| formula | symmetry | case | functional | remark | result | experimental value |
|---|---|---|---|---|---|---|
| KSmS2 | R-3m | - | v2-sregTM | - | magnetic moment per atom 1.2 μB per atom | - |
| In3GaP2Sb2 | R3m | - | GGA-PBEsol | - | volume per atom 28 Å3/atom | - |
| CaBi₂O₄ (010) surface | Fdd2 | d_slab = 11.9 Å | HISS+SOC | - | electron affinity χ 1.7 eV | - |
| BaWFeP₂ (100) surface | I4̄m2 | d_slab = 5.8 Å | DFT-LDA | - | WF 3.8 eV | - |
| Fe₄Rh₅Zn (110) surface | P4/mmm | d_slab = 4.2 Å | GGA-PBEsol | - | magnetic moment per atom 1.7 μB per atom | - |
| Bi2Fe4O9 | Pmc21 | - | r2SCAN+rVV10 | - | cell spin magnetic moment 40 Bohr magnetons; largest local spin magnetic moment μ_spin 4.079 Bohr magnetons | Bi2Fe4O9 (Pbam): ordered moment 3.52 μB (single crystal, for Fe, 15 K, single-crystal neutron diffraction) |
| Mg₄TiPt₅ (110) surface | P4/mmm | d_slab = 6.2 Å | GGA-PBEsol | - | WF 4.3 eV | - |
| YSc₂In₂N₅ (110) surface | I4/mmm | d_slab = 9.3 Å | HSE06 hybrid DFT | - | computed smallest direct gap 1.238 eV | - |
| KNaTeBr₆ (112̄0) surface | P312 | d_slab = 7.3 Å | DFT-LDA | - | ionization energy 6.6 eV | - |
| Y2O2BrI | P4mm | Se substituting for Br, 1 in 4 | r2SCAN+D3(BJ) | doubtful: differences from other cells or methods may come from unequal k-meshes, smearings or other settings | largest local spin magnetic moment μ_spin 0.718 Bohr magnetons | - |
| Te₂Se | R3m | - | HSE06+D3(BJ) | - | computed VBM–CBM gap 0.8 eV | - |
| Si₄CSn₂Ge | P4̄m2 | - | GGA-PBEsol | - | volume per atom 20 Å3/atom | - |
| MgLa2Ge2 | P4/mbm | neutral La-on-Mg antisite, 30-atom cell | r2SCAN meta-GGA | - | density of states within about 0.4 eV of the Fermi energy 0.436 states/eV per atom | - |
| Ir2Pt | I4/mmm | (100) surface, 9.6 Å film | r2SCAN+SOC | - | specific surface energy 2.7 J/m^2 | - |
| CoCu₂Al₄ (010) surface | Cm | d_slab = 5.5 Å | GGA-PBEsol | - | WF 4.2 eV | - |
| ordered ZrSiTe₀.₅Se₀.₅ | P4mm | Ge incorporated on the Si sublattice (GeSi), 1/8 substitution | GGA-PBEsol | - | density of states within about 0.4 eV of the Fermi energy 0.167 states/eV per atom | - |
| CsKSiF₂Br₂Cl₂ | F222 | - | DFT-LDA | doubtful: it includes the strain energy of another functional's geometry | ΔH_mix relative to Cs₂SiF₂Br₂Cl₂ (Fmmm) and K₂SiF₂Br₂Cl₂ (Fmmm) 13.36 meV per atom | - |
| CoCu₃ | C2/m | - | HSE06 hybrid DFT | - | magnetic moment per atom 0.5 μB per atom | - |
| Sr₂Pb (001) surface | Pnma | d_slab = 15.1 Å | r2SCAN meta-GGA | - | electron affinity χ 2.5 eV | - |
| RhCoZnGa | F4̄3m | neutral Rh on the Co site (RhCo), 32-atom simulation cell, with respect to the elemental phases | r2SCAN meta-GGA | - | formation enthalpy -1.2 eV | - |
| NbMo₃S₂Se₆ | P3m1 | neutral Mo interstitial (Moᵢ), 36-atom simulation cell, with respect to the elemental phases | HSE06 hybrid DFT | doubtful: it includes the strain energy of another functional's geometry | formation enthalpy 1.3 eV | - |
| CaYRh₄Sn₂ (112̄0) surface | P6̄m2 | d_slab = 11.1 Å | HSE12 | - | density of states within about 0.2 eV of the Fermi energy 0.356 states/eV per atom | - |
| ZrCo₃Si₂ | P6/mmm | neutral vacancy on the Co sublattice (VCo), 36-atom simulation cell, with respect to the elemental phases | GGA-PBEsol | - | formation enthalpy 2.2 eV | - |
| Hf₃Sn₂S₅Se₅ | P3m1 | neutral S on the Sn site (SSn) (site 2 of 2), periodic cell with 45 atoms | r2SCAN+rVV10 | - | mean radial displacement of the defect's first coordination shell (positive outward) -0.065 Å; displacement d_max of the most displaced host atom 0.157 Å | - |